BaSrMgMoO6 (space group F-43m), at 20 gigapascals / DFT-PBEsol / static ε_r: 20.2
AgSiAs (space group R3m) / DD-r2SCANH / calculated electronic band gap: 1.30 eV
Fr3CsBr4Cl4 (space group Amm2) / B3PW91 / calculated electronic band gap: 3.76 eV
Ti4CN3 (space group R-3m) / DFT-PBEsol / density of states within about 0.2 eV of the Fermi energy: 0.358 states/eV per atom
MgY2Zn (space group P4/mmm) / DFT-r2SCAN / lowest optical-branch frequency at the BZ center (negative for an imaginary mode): 106.2 1/cm / basal-plane ρ_e-ph at room temperature: 84.80 uOhm cm / c-axis ρ_e-ph at room temperature: 56.54 uOhm cm / electron-phonon coupling strength λ: 0.495 / electron mean free path at room temperature: 2.558 nm
Ag3Sb11 (space group Cm) / DFT-PBEsol / harmonic average of the effective mass of holes over crystal directions: 0.344 m_e / G_VRH: 11.54 GPa / VRH-averaged elastic modulus E: 30.79 GPa / Poisson's ratio ν_H in the Hill approximation: 0.334 / longitudinal wave speed c_L in a polycrystal: 2.747 km/s
Sc3NiIn2 (space group P4/mmm) / PBEsol+SOC / density of states within about 0.2 eV of the Fermi energy: 0.656 states/eV per atom / maximum local spin moment: 0.244 Bohr magnetons / maximum absolute site-resolved orbital moment m_orb: 0.003 Bohr magnetons
ZrTe (space group P4/nmm) / PET-OMAD-S (machine-learned potential) (remark: doubtful: it relaxed to a cell whose proportions differ from the given one's by over 8%) / mean atomic volume: 25.8 Å^3/atom; vs expt.: ZrTe (P-6m2): volume = 23.68 Å³/atom (diffraction)
anatase-type SnO2 / DFT-r2SCAN / maximum zone-centre vibrational frequency of the computational cell: 753.0 1/cm
CsNaSeF6 (space group P312), biaxial ε_∥ = +1%, (0001) plane / PET-MAD-S 1.6 (machine-learned potential) / strain energy per atom: 0.486 meV per atom / average of the two in-plane principal stresses (tension taken as positive): 0.382 GPa
Al2PAs (space group C2/m) / TPSSh / calculated electronic band gap: 1.02 eV
HfTaNbC3 (space group Imm2), -0.5% uniaxial deformation along [100] / DFT-r2SCAN / density of states within about 0.2 eV of the Fermi energy: 0.281 states/eV per atom / strain energy per atom: 0.469 meV per atom / uniaxial stress (tension positive): -2.581 GPa